Cs4CaF5 (I4/m), neutral Ca interstitial, 30-atom cell, from the pure elements; DFT-LDA (remark: doubtful: it includes the strain energy of another functional's geometry); defect formation energy 1.8 eV
cubic HfB12 (hafnium dodecaboride) (Fm-3m, #225); r2SCAN meta-GGA; lattice constant a 7.373 Å; density 5.108 g/cm³; mean distance to the nearest neighbour 1.755 Å; shortest distance between two atoms 1.673 Å [lab value: a = 7.377 Å]
tetragonal Ni1 Ru4 Zr5 (P4/mmm, #123), (110) surface, 4.5 Å thick film; HSE12s; computed band gap 0.0 eV
SiC2N4 (Pn-3m), Co substituting for C, 1 in 16; r2SCAN+rVV10; substitution energy 4.5 eV
tetragonal Al1 Cu2 Ti1 (P4mm, #99), neutral missing Al atom (VAl) (site 2 of 3), 48-atom supercell, elemental reference states; r2SCAN meta-GGA (remark: doubtful); defect formation energy 0.6 eV
rhombohedral Cu1 Lu1 O3 (R-3c, #167); r2SCAN meta-GGA; reflectance at 589 nm 29.00 %; refractive index at 589 nm 1.660; extinction coefficient at 589 nm 1.509; refractive index at 193 nm 2.113; extinction coefficient at 193 nm 0.289
rhombohedral Ca2 Ga1 Ru1 (R3m, #160); r2SCAN meta-GGA; lattice constant a 4.222 Å; lattice constant c 22.13 Å; density 3.660 g/cm³; mean distance to the nearest neighbour 2.764 Å; mean distance from Ca to its 6 nearest neighbours 3.094 Å
hexagonal C1 N2 Zr3 (P-6m2, #187), Si on the C site (SiC), 1 out of 6; MACE-MPA-0 (machine-learned potential); substitution energy 3.0 eV